Calculated properties

1. SrSiTeO6 in #149: r2SCAN density 4.88 g/cm³, energy above competing phases 9 meV/atom, cohesive energy 5.17 eV/atom
2. Gd3InMo6O24 in P1: HSE06 calculated band gap 4.53 eV
3. Tl3GdBr6 in C2, (11-1) surface: r2SCAN+rVV10 surface energy 0.20 J/m²
4. NiGeO3 in #148: r2SCAN formation energy -1.57 eV per atom
5. CdBeSi2As4 in #82: r2SCANh volume 21.2 Å³ per atom
6. SrCa(O2)2 in C2: a fit to the RPA's screening (on r2SCAN's bands) inverse range of the screening 1.43 Å⁻¹
7. In6PtGe2O9 in #225: HSE06 calculated least direct gap 2.71 eV, calculated band gap with spin-orbit coupling 2.55 eV
8. TiAg16Ge7O24 in #1, (110) surface plane: r2SCAN (remark: may be polar) surface energy 0.80 J/m²
9. FeRh5Al4 in P4/mmm, (110) surface: r2SCAN surface energy 2.07 J/m²
10. Co9Hf2Tb in #166: r2SCAN volume 13.6 Å³ per atom
11. Al16Pd7Hf6 in #225, (110) surface plane: r2SCAN surface energy 1.78 J/m²
12. Ga8Mg4BO16 in #1, no spin: r2SCAN formation energy -2.16 eV per atom
13. SnHf2 in #140, (101) surface plane: r2SCAN work function 3.65 eV
14. VHf7Zn16O32 in #12: r2SCANh density 6.80 g/cm³, energy above competing phases 74 meV/atom
15. rock-salt CsF in #225: r2SCAN volume 27.1 Å³ per atom; vs experimental value: volume 27.11 Å³/atom (diffraction)
16. CaYBiSe4 in P2/m: HSE06 volume 28.8 Å³ per atom
17. BaSn(BO3)2 in R-3, (10-17) surface: r2SCAN surface energy 0.85 J/m²
18. SnCu2Th2 in #65: r2SCAN shear modulus 34 GPa, Young's modulus 90 GPa
19. HgPd in #198: r2SCAN density 14.04 g/cm³, energy above competing phases 74 meV/atom, cohesive energy 2.42 eV/atom, states at Fermi level 0.41 per eV per atom; vs experimental value: HgPd (potarite, P4/mmm): density 14.88 g/cm³ (measured on natural mineral)
20. Ti6ON2 in #58, (103) surface plane: r2SCAN+rVV10 surface energy 2.92 J/m²
21. cubic HgTe in #216: PBEsol volume 34.5 Å³ per atom; vs experimental value: volume 33.70 Å³/atom (diffraction)
22. InAsO3 in R3m: HSE06 with spin-orbit coupling excess of the least direct gap over the band gap by HSE06 with spin-orbit coupling 0.68 eV, narrowing of HSE06's band gap by spin-orbit coupling 0.00 eV
23. scheelite-type WPbO4: HSE06 calculated band gap 4.59 eV; vs experimental value: band gap 3.9 eV (scheelite)
24. CsHf2Br9 in P2/c: r2SCAN+rVV10 formation energy -1.70 eV per atom